PBEsol predicts that hexagonal WHfN2 in P-6m2 (in the WMoN2 lattice) has a DOS near E_F (about ±0.2 eV) of 0.187 states/eV per atom, an average Fermi velocity of 3.113 10⁵ m/s, a polarization-averaged intraband plasma energy of 2.418 eV, an ω_p (basal plane) of 2.849 eV, an orientation-averaged ρλ product of 32.53 10⁻¹⁶ Ω m² and a product of resistivity and electron mean free path in the ab plane of 24.06 10⁻¹⁶ Ω m². PBE predicts that tetragonal Ti2Mo2CN in I-4m2 has a DOS near E_F (about ±0.2 eV) of 0.824 states/eV per atom. PBEsol predicts that cubic ordered Zn0.25Cd0.75O in Pm-3m has a volume of 12.4 A^3/atom. HSE06@PBE gives tetragonal InAl2N3 in I-4m2 a calculated lowest direct bandgap of 2.910 eV. MS2 gives hcp zinc metal a volume of 14.1 A^3/atom. In the lab, it shows a volume of 15.21 Å³/atom (diffraction). r2SCAN predicts that tetragonal NbRe2 in I4/mmm has a product of resistivity and electron mean free path in the ab plane of 5.676 10⁻¹⁶ Ω m² and a c-axis resistivity–mean free path product of 7.491 10⁻¹⁶ Ω m². PBEsol predicts that chalcopyrite-type LiPN2 has a volume of 9.3 A^3/atom. When LiPN2 (I-42d) is measured, the volume is 9.31 Å³/atom (diffraction). r2SCAN gives tetragonal ScTiN2 in P4/nmm (superlattice period 2 + 2) a volume of 10.4 A^3/atom. SevenNet-l3i5 (machine-learned potential) predicts that tetragonal Na2HgO2 in I4/mmm has a volume of 16.3 A^3/atom. In experiments on Na2HgO2 (I4/mmm), the volume is 15.49 Å³/atom (diffraction). mBJ gives cubic ordered Zn0.75Hg0.25Te in P-43m a calculated energy band gap of 1.58 eV. PET-OMAD-S (machine-learned potential) gives ZnAl2O4 spinel in Fd-3m a volume of 9.5 A^3/atom. Experiment gives it a volume of 9.44 Å³/atom (diffraction). rSCAN gives fluorite-type PtGa2 a DOS near E_F (about ±0.2 eV) of 0.356 states/eV per atom and an average Fermi velocity of 11.32 10⁵ m/s. LDA predicts that LiF in Fm-3m has a volume of 7.5 A^3/atom. Measurements on LiF (Fm-3m) find a volume of 8.17 Å³/atom (diffraction). HSE06 predicts that CuAu-ordered GaAlN2 in P-4m2 (+0.8% biaxial strain in the (001) plane) has a calculated lowest direct bandgap of 4.139 eV. PBE+D4 gives cubic BeTe (beryllium telluride) in F-43m (+2.4% biaxial strain parallel to (110)) a strain energy per atom of 10.64 meV per atom and an average of the two in-plane principal stresses (tension taken as positive) of 3.164 GPa. PBEsol gives 6H-carborundum (+0.8% biaxial strain parallel to (11-20)) a lowest optical-branch frequency at the BZ center (negative for an imaginary mode) of 138.6 1/cm, a lattice thermal conductivity (κ_xx + κ_yy + κ_zz)/3 at room temperature of 332.2 W/m·K, a 300 K lattice thermal conductivity (LTC) transverse to the c axis of 379.3 W/m·K, a c-axis κ_lat at room temperature of 237.9 W/m·K and a κ_l,avg (300 K, no isotope scattering) of 371.6 W/m·K. Experiment gives SiC (6H, P63mc) a thermal conductivity of 4.9 W/(cm K) (293 K, doping 1e17 cm-3) and a thermal conductivity of 4.9 W/(cm K), or 490 W/(m K) (single crystal, in the basal plane, 300 K, n-type, N impurity 1e17 per cm3, longitudinal heat flow). Experiment gives unstrained SiC (6H, P63mc) a thermal conductivity of 273 W/(m K) (single crystal, along c, 300 K, semi-insulating).